Simulation summary

ordered Si₀.₅Ge₀.₅ (space group C2/m, No. 12) / SevenNet-l3i5 (machine-learned potential) / V/N 22.0 Å3/atom
hcp Cd (space group P63/mmc) / PET-OMat-S (machine-learned potential) / V/N 22.7 Å3/atom; vs experimental value: volume 21.59 Å³/atom (diffraction)
Zr₃Ga₂ (space group P4/mbm, No. 127) / GGA-PBEsol / V/N 19.4 Å3/atom; vs experimental value: volume 19.94 Å³/atom (diffraction)
ordered Si₀.₁₂₅Ge₀.₈₇₅ (space group P-43m, No. 215) / GFN1-xTB (tight binding) / V/N 24.0 Å3/atom